HfNbMn2 (space group P4/mmm) by rev-vdW-DF2 -> magnetic moment per atom 0.09 μB/atom
WZrS₂Se₂ (space group P3m1, #156), (0001) plane strained biaxially by +1.6% by rVV10 (remark: without LO-TO splitting) -> highest-frequency Γ mode without LO–TO splitting 358 1/cm
ordered ZnSn₀.₅Si₀.₅Sb₀.₅P₁.₅ (space group P1, #1) by LDA (remark: doubtful: it includes the strain energy of another functional's geometry) -> ΔEf -0.06 eV per atom
Sc₃CuIn₂Al₃ (space group P-62m, #189) by PET-OMAD-S (machine-learned potential) -> frequency of the lowest Γ-point optical mode (negative values denote imaginary frequencies) 111.8 1/cm
PbAt₂ (space group P6₃mc, #186) by r2SCAN+rVV10 -> volume per atom 44.6 A^3/atom
HfGe2SiO8 (space group I-4m2) by GGA-PBEsol -> crystal density 6.255 g/cm³, average distance from each atom to its closest neighbor 1.752 Å, unit cell dimension a 6.486 Å, lattice constant c 6.057 Å, mean radius of the first coordination shell around the germanium site 1.982 Å
CoIrSi₄ (space group R-3m, #166) by HSE06 -> density of electronic states g(E) within roughly 0.2 eV on either side of the Fermi level 0.251 states/eV per atom
Ta3NbW2 (space group P4/mmm) by r²SCAN (remark: without LO-TO splitting) -> highest-frequency Γ mode without LO–TO splitting 207 1/cm
CaCdO₂ (space group P3₁21, #152), lattice fixed to that of SrCdO₂ by HSE06 -> theoretical minimum vertical band gap 2.679 eV [measured: unstrained Cd0.5Ca0.5O (alloy, Fm-3m): optical gap = 2.83 eV]
SrAgSCl (space group P4/nmm, #129), -1.2% [001] uniaxial strain by AK13 -> theoretical energy gap 2.43 eV
Ag₃SO₄F (space group P-43m, #215), -2% [110] uniaxial strain by r²SCAN -> E_strained − E_unstrained 0.409 meV/atom, axial stress under uniaxial loading (tensile positive) -0.479 GPa
SrCaO2 (space group P-4m2) by PBEsol+D3 -> theoretical energy gap 2.61 eV